formula & space group & case & functional & remark & result & expt. \\
\hline
WTiO4 & No. 65 & +1% uniaxial strain along [001], other dimensions held & MACE-MPA-0 (machine-learned potential) & doubtful: it relaxed to a cell whose proportions differ from the given one's by over 8% & energy relative to the unstrained cell 1.203 meV/atom; uniaxial stress, positive in tension 3.312 GPa & - \\
PbSeO3 & P21/m & +0.8% biaxial strain in the (001) plane & HSE06@PBE & - & computed band gap 3.87 eV & unstrained PbSeO3 (P21/m): band gap = 3.17 eV \\
AlBN2 & No. 160 & - & MS2 & - & computed band gap 3.57 eV & - \\
Mg2ZnO3 & No. 12 & -1% biaxial strain in the (010) plane & PBE & - & computed band gap 2.92 eV & - \\
NaLaHf2S6 & No. 38 & - & MACE-MPA-0 (machine-learned potential) & without LO-TO splitting & top optical phonon 409 cm-1 & - \\
Sr2SeSO2 & No. 160 & - & PBEsol & - & density 4.144 g/cm³; mean distance to the nearest neighbour 2.018 Å; lattice constant a 4.248 Å; lattice constant c 24.48 Å; mean distance from the Sr site to its 3 nearest neighbours 2.474 Å & - \\
elemental silicon (Si) & No. 139 & started as Immm & LDA & - & volume 14.0 Å³/atom & Si (Fd-3m): volume = 20.02 Å³/atom (298 K, diffraction) \\
MgHgSe2 & No. 160 & - & PBEsol & - & energy of formation -0.70 eV/atom & - \\
WVN2 & No. 156 & - & r2SCAN & - & volume 11.2 Å³/atom & - \\
lanthanum hexaboride (LaB6) & No. 221 & -1.5% biaxial strain in the (001) plane & PET-OMat-S (machine-learned potential) & - & energy relative to the unstrained cell 6.878 meV/atom; mean in-plane stress, positive in tension -7.544 GPa & - \\
cubic strontium dichloride & - & +1% biaxial strain in the (001) plane & CHGNet 0.3.0 (machine-learned potential) & - & energy relative to the unstrained cell 1.143 meV/atom; mean in-plane stress, positive in tension 0.613 GPa & - \\
InAl2N3 & No. 9 & +0.75% biaxial strain in the (010) plane & PBEsol & - & computed band gap 2.00 eV & - \\